Simulation summary

TiSnSe4 in No. 31, 2D form, 1 layer thick by rVV10 => density of states N(E) averaged over approximately E_F ± 0.2 eV 0.240 states/eV per atom
ordered Ge0.25Si0.75O2 in No. 65, neutral vacancy on the O sublattice (site 3 of 3), 48-atom cell, chemical potentials of the pure elements by LDA (remark: doubtful: it includes the strain energy of another functional's geometry) => E_f 6.91 eV
Hf2CSn MAX phase, Sb-for-Sn substitution, on 1 of 8 sublattice sites by r²SCAN => energy of substitution 0.14 eV
TiTaC2 in No. 166 by PBEsol => density of states N(E) averaged over approximately E_F ± 0.4 eV 0.289 states/eV per atom
RhCo in P-6m2, (11-20) surface, 5.3 Å film by PBE => mean nearest-neighbor separation 2.469 Å, separation of the film's two opposite outermost atomic planes 4.034 Å, minimum distance between any two atoms 2.417 Å
ordered Cs0.5Rb0.5TlCl3 in No. 216 by PBEsol => average electronic part of the relative permittivity 5.399, long-wavelength refractive index n_∞ averaged over polarisation directions 2.324, refractive index difference n_e − n_o 0.000
Hf2ZrSe6 in No. 162, 2D form, 4-layer slab by PBE0@PBE => calculated band-gap energy 1.73 eV
NaGe2N3 in No. 36 by PBE => lattice parameter along the a axis 9.961 Å, unit cell dimension b 5.850 Å, unit-cell edge length c 5.190 Å, ρ_calc 4.618 g/cm3, mean nearest-neighbor separation 1.933 Å, minimum distance between any two atoms 1.815 Å [experiment: a = 9.866, b = 5.783, c = 5.122 Å (powder, time-of-flight neutron diffraction, on the paper's own axes)]
rhombohedral tungsten disulfide, 2D form, 1 layer thick by LDA => EA 4.03 eV
NiSnAs2 in No. 160, (11-20) facet, 6.0 Å thick layer by PBE => ionisation energy 4.52 eV
ordered Mn2RuSi0.5Ge0.5 in No. 115 by SevenNet-l3i5 (machine-learned potential) => volume per atom 12.5 Å³/atom
AuIn2Sb2 in No. 13, (0 0 1) facet, 5.7 Å thick layer by PBE+D3(BJ) => calculated band-gap energy 0.00 eV
Li4SbVO6 in No. 5, neutral vacancy on the O sublattice (site 2 of 3), 36-atom cell, chemical potentials of the pure elements by PBE (remark: doubtful) => E_f 3.65 eV
zirconium diselenide, 2D form by PBE => EA 5.12 eV
AgCu2Al2 in No. 160, Ga-for-Al substitution (next to 3 Ag, 6 Al and 3 Cu), on 1 of 14 sublattice sites by vdW-DF-C09 (remark: doubtful: it includes the strain energy of another functional's geometry) => energy of substitution 0.17 eV
GeSiO4 in C2221 by r²SCAN => average electron effective mass 0.51 m0
Co2NiSi6 in No. 164, In-for-Si substitution (next to 1 Co and 3 Ni), on 1 of 24 sublattice sites by SevenNet-0 (machine-learned potential) => energy of substitution 0.93 eV
Y2AuCuSb4 in No. 115, neutral Cu-on-Y antisite defect, 32-atom supercell by PW91 => density of states N(E) averaged over approximately E_F ± 0.4 eV 0.342 states/eV per atom
wurtzite cadmium sulfide, (10-10) facet, 7.1 Å thick layer by revPBE+D3(BJ) => ionisation energy 5.78 eV [experiment: CdS (P63mc): ionisation energy 7.21 eV]
AgCuSn in No. 139 by PET-OMat-S (machine-learned potential) => volume per atom 18.8 Å³/atom
η2-AlCu in No. 12, (1 0 0) facet, 15.7 Å thick layer by MACE-MPA-0 (machine-learned potential) => γ_surf 1.42 J/m^2
delta-tungsten mononitride in No. 187, (11-20) facet, 8.6 Å thick layer by PBE => work function 4.50 eV [experiment: WN (phase not stated): work function 5 eV]
alpha-iron by WC => net magnetic moment μ 2.09 μ_B/atom [experiment: saturation moment per atom 2.2 μB (bcc)]
Ruddlesden–Popper KLaTiO4, (1 0 0) facet, 9.5 Å thick layer by r2SCAN+rVV10 => EA 1.71 eV
LiInW2O6 in No. 225 by PBEsol (remark: doubtful: the cell and its end members may not have kept one structure) => enthalpy of mixing ΔH_mix from the R-3c end members LiWO3 and InWO3 45.95 meV/atom
ruthenium, (10-10) facet, 9.4 Å thick layer by PBE => mean nearest-neighbor separation 2.624 Å, separation of the film's two opposite outermost atomic planes 7.618 Å, minimum distance between any two atoms 2.611 Å
In2GaP2As in Cm by PET-OMAD-S (machine-learned potential) => modulus of rigidity (Hill average) 31.49 GPa, isotropic Young's modulus in the Voigt–Reuss–Hill (VRH) scheme 81.06 GPa
VNbO4 in No. 109, (1 1 0) facet, 7.0 Å thick layer by r2SCAN+rVV10 => ionisation energy 5.39 eV
VW2 in No. 69, (0 0 1) facet, 19.5 Å thick layer by PBEsol => mean nearest-neighbor separation 2.601 Å, separation of the film's two opposite outermost atomic planes 17.09 Å, minimum distance between any two atoms 2.559 Å
Pd2Au3 in No. 12, (1 0 0) facet, 8.1 Å thick layer by rev-vdW-DF2 => work function 5.26 eV
ordered ThAs0.25P0.75 in No. 229, Ge-for-As substitution, on 1 of 4 sublattice sites by r2SCAN+SOC (remark: doubtful: it includes the strain energy of another functional's geometry) => energy of substitution 1.52 eV
C11b niobium disilicide in No. 139, (0 0 1) facet, 8.2 Å thick layer by LDA => density of states N(E) averaged over approximately E_F ± 0.2 eV 0.372 states/eV per atom